Within GLLB-SC, an atomically thin sheet of 3R-MoTe2 (1 layer thick) is found to have a calculated band gap of 1.47 eV. Experimentally, MoTe2 (phase not stated) has an optical gap of 1.1 eV (monolayer, A-exciton energy).

Within DFT (PBEsol), InTlN2 (space group P3m1, #156) is found to have a calculated gap between filled and empty levels of 0.000 eV.

A substitutional silver impurity at the magnesium site in ordered Mg0.5Zn0.5O (space group P-4m2, #115) (sublattice concentration 1/8) was studied in DFT (PBEsol), where its net spin moment of the cell equals 1 μB and its largest spin moment on one atom equals 0.310 μB.

Within AM05, HfNiGeSi (space group Pmn21) (remark: doubtful: it includes the strain energy of another functional's geometry) is found to have a formation energy of -0.52 eV per atom.

Within DFT (PBE), SnGe2Se2Te (space group P3m1, #156) is found to have a lattice constant a of 4.152 Å, a lattice constant c of 10.80 Å, a density of 5.662 g/cm³, a mean distance to the nearest neighbour of 2.803 Å and a mean distance from Se to its 3 nearest neighbours of 2.783 Å.

Within HSE06@PBE, an atomically thin sheet of LiO4I (space group I4_1/a, #88) (2-layer stack) is found to have an ionization potential of 9.66 eV.

A substitutional lead impurity at the indium site (site 1 of 2) in ordered In0.5Ga0.5P (space group R3m, #160) (sublattice concentration 1/8) was studied in DFT (PBEsol), where its substitution energy equals 1.59 eV.

The (001) surface of fcc La (space group Fm-3m) (10.3 Å film) was studied in DFT (PBEsol), where its calculated band gap equals 0.00 eV. Experiment gives bulk La (Fm-3m) a band gap of 0 eV (a metal, no gap).

Within DFT (PBEsol), a substitutional cadmium impurity at the zinc site (next to 4 S) in ordered ZnS0.5Se0.5 (space group P-4m2, #115) (sublattice concentration 1/16) is found to have a lattice constant a of 3.913 Å, a lattice constant c of 11.03 Å, a mean distance from the doped site to its 4 nearest neighbours of 2.501 Å and a change in volume per atom of 1.605 %.

Within PET-MAD-S 1.6+D3(BJ) (machine-learned potential), GaB2N2As (space group Cm) is found to have a volume of 9.9 Å³ per atom.

Within DFT (PBE), the (001) face of low cristobalite (SiO2) (film thickness 5.3 Å) is found to have an ionization potential of 7.93 eV. As measured, SiO2 (amorphous) has an ionisation energy of 9.4 eV.

The (11-20) face of GeSi2 (space group P3m1, #156) (H-terminated 3.9 Å slab) was studied in PET-OMat-S (machine-learned potential), where its surface energy relative to the bulk and H2 molecules equals 0.122 J/m².

Within LAK, Sn3ZrSe8 (space group P-3m1, #164) is found to have a hole mass (harmonic mean over directions) of 0.310 m_e.

A substitutional arsenic impurity at the silicon site (site 1 of 3) in ordered Ge0.125Si0.875 (space group R3, #146) (in-plane biaxial strain of -1.5%, (0001) orientation (pseudocubic {111}), 1-in-28 substitution) was studied in DFT (PBE), where its substitution energy equals 0.20 eV.

Within PET-OMAD-S (machine-learned potential), ordered AlP0.2As0.6Sb0.2 (space group Cm, #8) is found to have a bulk modulus of 66 GPa.

Within r²SCAN+rVV10, a substitutional iron impurity at the molybdenum site (site 2 of 4) in ordered MoS0.75Se0.5Te0.75 (space group P3m1, #156) (sublattice concentration 1/12) (remark: doubtful: the moment doesn't fit the electron count, so bands are partly filled on this k-mesh) is found to have a net spin moment of the cell of 1.843 μB and a largest spin moment on one atom of 2.068 μB.